Ag2MgSiTe4 in I-42m was studied in SevenNet-l3i5 (machine-learned potential), where its enthalpy of formation equals -0.3 eV/atom.
Within SG4, Ga2AlAsTe3 in Cm is found to have a V/N of 28 Å3/atom.
BaMg in Fd-3m was studied in r2SCAN+SOC (remark: doubtful), where its mean Fermi velocity ⟨v<sub>F</sub>⟩ equals 3.570 10⁵ m/s.
Within rSCAN, tetragonal TiRuPdGa in I-4m2, no. 119 is found to have a V/N of 14 Å3/atom.
Within DFT-r2SCAN, orthorhombic GaAl<sub>2</sub>P<sub>3</sub> in Immm, no. 71 is found to have a lowest optical phonon frequency at Γ (imaginary shown as negative) of 92.94 cm-1.
D022 VNi<sub>3</sub> in I4/mmm, no. 139 was studied in optPBE-vdW, where its mean density of states in a window of roughly ±0.2 eV centred on E<sub>F</sub> equals 0.711 states/eV per atom and its mean Fermi velocity ⟨v<sub>F</sub>⟩ equals 2.630 10⁵ m/s.
MgScYAl in F-43m was studied in MS1, where its mean density of states in a window of roughly ±0.2 eV centred on E<sub>F</sub> equals 0.552 states/eV per atom and its mean Fermi velocity ⟨v<sub>F</sub>⟩ equals 3.778 10⁵ m/s.
In the lab, Bi2GeO5 (Cmc21) shows a volume of 14.46 Å³/atom (diffraction). orthorhombic Bi<sub>2</sub>GeO<sub>5</sub> in Cmc2<sub>1</sub>, no. 36 was studied in PET-OMAD-S (machine-learned potential), where its V/N equals 14 Å3/atom.
hexagonal Mg<sub>3</sub>BN<sub>3</sub> (-3% equibiaxial strain in (0001)) was studied in revM06, where its calculated lowest direct bandgap equals 4.712 eV.
When unstrained N2 (Pa-3) is measured, the highest zone-centre phonon is 2328 cm⁻¹ (Raman). hexagonal N in P6<sub>3</sub>/mmc, no. 194 (+1.5% uniaxial deformation along [11-20]) was studied in BEEF-vdW (remark: without LO-TO splitting), where its highest-frequency Γ mode without LO–TO splitting equals 2429 cm-1.
trigonal Cd<sub>5</sub>HgSe<sub>4</sub>Te<sub>2</sub> in P3m1, no. 156 (+1.5% uniaxial deformation along [11-20]) was studied in DFT-PBEsol, where its strain energy equals 0.689 meV atom⁻¹ and its uniaxial stress σ (positive in tension) equals 0.531 GPa.
orthorhombic Ba<sub>2</sub>MgAu in Amm2, no. 38 was studied in OFR2, where its enthalpy of formation equals -0.4 eV/atom.